* GeZrO<sub>3</sub> (Amm2, orthorhombic): DFT-PBE reciprocal of the direction-averaged inverse hole effective mass 0.863 m0
* PbHfO3 (I4/m): DFT-PBEsol computed VBM–CBM gap 2.3 eV; vs lab value: PbHfO3 (perovskite, Pbam): band gap 3.4 eV (optical measurement)
* MgLu2S4 (Fd-3m), +2.4% biaxial strain in the (001) plane: DFT-PBEsol elastic strain energy 5.851 meV per atom, mean biaxial stress (tension positive) 1.699 GPa
* alpha-lithia, under an applied pressure of 8 GPa: DFT-PBEsol computed direct gap E<sub>g</sub>,dir 5.615 eV